When cubic tripotassium arsenide [Fm-3m] is calculated with HSE06@PBE, the calculated band gap is 1.34 eV.

When orthorhombic MnSnBi [Fmmm] (-2.25% equibiaxial strain in (010)) is calculated with PBE, the volume is 22.0 Å³ per atom.

When NaAu2 [Fd-3m] is calculated with r2SCAN, the volume is 20.5 Å³ per atom. Experimentally, NaAu2 (Fd-3m) has a volume of 20.16 Å³/atom (diffraction).

We ran MACE-MPA-0 (machine-learned potential) on γ-MoC [P-6m2] and found that its formation energy is -0.08 eV per atom. When MoC (P-6m2) is measured, the formation enthalpy is -8.4 kJ/mol (simple hexagonal, 298 K).

We ran HSE06 on CdSc2S4 [Fd-3m] and found that its calculated smallest direct gap is 1.949 eV. In experiments on CdSc2S4 (Fd-3m), the band gap is 2.3 eV (spinel).

We ran PBE on hexagonal Y10Ge3Si3 [P-62m] (-1.5% strain applied along the [0001] axis) and found that its volume is 24.7 Å³ per atom.

We ran HSE06 on SnGeSi2O8 [Immm] and found that its calculated band gap is 4.40 eV.

When 3C-carborundum [F-43m] is calculated with RPBE, the volume is 10.6 Å³ per atom. Experimentally, SiC (F-43m) has a volume of 10.35 Å³/atom (diffraction).

We ran PBEsol on D022-TiGa3 and found that its density is 6.951 g/cm³, its mean distance to the nearest neighbour is 2.657 Å, its lattice constant a is 3.758 Å, its lattice constant c is 8.696 Å and its mean distance from the Ti site to its 12 nearest neighbours is 2.801 Å. Experimentally, it has a = 3.795, c = 8.748 Å (diffraction).

We ran r2SCAN on ScInAl2N4 [I-4] (+2.4% uniaxial strain along [001]) and found that its volume is 12.6 Å³ per atom.

We ran GFN1-xTB (tight binding) on orthorhombic WMo3S8 [Imm2] (+1.2% equibiaxial strain in (010)) (remark: doubtful: it relaxed to a cell whose proportions differ from the given one's by over 8%) and found that its volume is 17.9 Å³ per atom.

When FeSi-type RuSi [P213] is calculated with AM05, the volume is 12.8 Å³ per atom.